First-principles data

Ir, 12 GPa
functional: MEAM (force field)
average volume per atom: 13.7 Å³/atom
measured: Ir (Fm-3m) at ambient pressure: volume 14.15 Å³/atom (diffraction)

MnRuBa₃O₇ (I4mm, no. 107)
functional: PBE+U
formation energy from the elements: -2.47 eV per atom

InAlP2 (P-4m2)
functional: r2SCAN+rVV10
theoretical minimum direct band gap: 2.092 eV
measured: In0.5Al0.5P (zincblende random alloy, F-43m): smallest direct gap 2.6 eV (film, low-temperature optical absorption)

PtSnSe₄, free-standing 2D crystal, biaxial strain ε∥ = +2.25%
functional: GGA-PBEsol
E_strained − E_unstrained: 10.29 meV per atom
average in-plane stress (tensile positive): 1.803 N/m

Cd₂SeTe (P3m1, no. 156)
functional: PET-OMat-S (machine-learned potential)
relative energy E_rel (reference: R3m structure): 1.01 meV per atom

GeSi₃O₈ (P2/m, no. 10), (001) biaxial strain, ε = +3%
functional: GGA-PBEsol
average volume per atom: 8.5 Å³/atom

CrBC (P-6m2)
functional: GGA-PBEsol
formation energy from the elements: 0.18 eV per atom

SiGe (P63/mmc)
functional: PET-MAD-S 1.6 (machine-learned potential)
arithmetic mean of the Voigt and Reuss shear moduli: 32.68 GPa
modulus of elasticity (Hill average): 86.79 GPa
relative energy E_rel (reference: Pmma structure): 491.0 meV per atom

Ir₃LaSi₂ (P6/mmm, no. 191), (0001) biaxial strain, ε = -3%
functional: GGA-PBE
lattice strain perpendicular to the (0001) planes: 2.207 %

GaN (P-6m2)
functional: vdW-DF-C09
remark: doubtful: it relaxed to a cell whose proportions differ from the given one's by over 8%; without LO-TO splitting
highest Γ-point phonon frequency: 718 cm^-1
measured: GaN (F-43m): highest zone-centre phonon 552 cm⁻¹

SnWSe₄ (P3m1, no. 156), at the lattice parameters of WSnS₄
functional: optB88-vdW
density of electronic states g(E) within roughly 0.2 eV on either side of the Fermi level: 0.220 states/eV per atom

GaInS₃ (R3̄, no. 148)
functional: GGA-PBE
lattice parameter a: 6.423 Å
lattice parameter c: 17.44 Å
mass density: 4.489 g/cm³
average nearest-neighbour interatomic distance: 2.472 Å
smallest first-neighbour distance of sulfur: 2.447 Å
maximum first-shell bond length around sulfur: 2.760 Å

Sc4VN5 (R-3m)
functional: GGA-PBE
density of electronic states g(E) within roughly 0.2 eV on either side of the Fermi level: 0.192 states/eV per atom

SbBP2 (P3m1)
functional: PET-OMat-S (machine-learned potential)
min. optical phonon freq. at Γ (imag. as negative): 76.61 cm^-1

bct Sn (I4/mmm), started as I4/mmm
functional: DFT-LDA
longitudinal sound speed in the polycrystalline material: 3.079 km/s
transverse wave speed cT in a polycrystalline solid: 1.259 km/s
θD from the mean sound velocity: 143.8 K
measured: Sn (I41/amd): transverse speed of sound 1.67 km/s (293 K, isotropic solid); Sn (phase not stated): longitudinal speed of sound 3.32 km/s (bulk (plate) velocity), Debye temperature 200 K (low-temperature limit)

TaNbP2O10 (Pm)
functional: PET-MAD-S 1.6 (machine-learned potential)
remark: without LO-TO splitting
highest Γ-point phonon frequency: 1313 cm^-1